Computed values

crystal; symmetry; theory; remark; result; measured
Br4 V1; P2/m, monoclinic; r2SCAN+rVV10; the magnetic order is undecided; net magnetic moment μ 0.20 Bohr magnetons per atom; -
Na3 Nb1 O4; P2₁, monoclinic; r2SCAN; -; "crystal density 3.23 g/cm³; decomposition energy (negative if stable) 77 meV/atom; cohesive energy 4.99 eV per atom"; Na3 Nb1 O4 (form A, monoclinic, C2/m): density = 3.84 g/cm³ (X-ray density, Z = 8, X-ray powder diffraction)
Eu1 P4 Ru4 Sr1; P4/mmm, tetragonal; r2SCAN; -; "G 57 GPa; modulus of elasticity in tension 143 GPa"; -
Ba1 Fe1 O3; P6₃mc, hexagonal; r2SCAN+U; -; net magnetic moment μ 0.00 Bohr magnetons per atom; Ba1 Fe1 O3 (cubic perovskite, Pm-3m): saturation moment per atom = 0.7 μB (powder, in a saturating field, magnetisation)
Br4 Rb2 Sr1; I4/mmm, tetragonal; r2SCAN+rVV10; -; net magnetic moment μ 0.00 Bohr magnetons per atom; -
LaLuZn4; F-43m; r2SCAN; -; "crystal density 8.24 g/cm³; decomposition energy (negative if stable) 79 meV/atom; cohesive energy 2.69 eV per atom; electronic density of states at the Fermi level N(EF) 0.51 per eV per atom"; -
Mn6CuBi6; P-62m; r2SCAN; -; "largest local moment 4.12 μB; magnetic polarization J 0.93 T; abs((N_↑ − N_↓)/(N_↑ + N_↓)) at EF 13 %; energy gain of the FM state over the most stable alternative spin configuration 81 meV per magnetic atom"; -
Ni3 Rh2 Si3 Y1; Cmcm, orthorhombic; r2SCAN; -; formation energy -0.81 eV per atom; -
Eu3 Ge2; P4/mbm, tetragonal; PBE; -; formation energy -0.64 eV per atom; -
Lu2 Pb1 Se4; C2/m, monoclinic; HSE06; -; computed minimum direct band gap 2.69 eV; -
C1 Co3 Sc1; P6₃/mmc, hexagonal; r2SCAN; -; net magnetic moment μ 0.02 Bohr magnetons per atom; -
UScBi2; R-3m; PBE; -; "crystal density 9.77 g/cm³; decomposition energy (negative if stable) 67 meV/atom; cohesive energy 4.14 eV per atom; electronic density of states at the Fermi level N(EF) 0.73 per eV per atom"; -